Simulation summary

[DFT (PBEsol)] YSc2AlN4 [Cm]: V/N = 11 Å3/atom
[Stillinger-Weber (force field)] CdHg4S5 [Imm2] (remark: without LO-TO splitting): highest-frequency Γ mode without LO–TO splitting = 360 cm⁻¹
[DFT (PBE)] Ni3Cu3Sn2 [R-3m]: mass density = 9.119 g/cc, mean nearest-neighbour distance = 2.590 Å, lattice parameter a = 4.250 Å, lattice parameter c = 21.10 Å, d_avg (Ni site to first-shell neighbours) = 2.745 Å
[DFT (PBEsol)] delafossite LaCuO2 [R-3m] (remark: without LO-TO splitting): highest-frequency Γ mode without LO–TO splitting = 648 cm⁻¹; vs experiment: highest zone-centre phonon 652 cm⁻¹ (3-layer polytype, powder, Raman)
[DFT (r2SCAN)] NaCl-type sodium iodide, -4.5% [111] uniaxial strain (remark: doubtful: differences from other cells or methods may come from unequal k-meshes, smearings or other settings; without LO-TO splitting): highest-frequency Γ mode without LO–TO splitting = 121 cm⁻¹; vs experiment: NaI (Fm-3m): highest zone-centre phonon 115 cm⁻¹ (film, far-infrared transmission)
[rev-vdW-DF2] SnCdO2 [Cm]: computed band gap = 0.8 eV
[vdW-DF-C09] W2Se3Te [P-3m1] (remark: doubtful: it includes the strain energy of another functional's geometry): formation enthalpy = -0.4 eV per atom
[DFT (PBE)] Eu3CeO4 [Amm2], at 15 GPa: V/N = 18 Å3/atom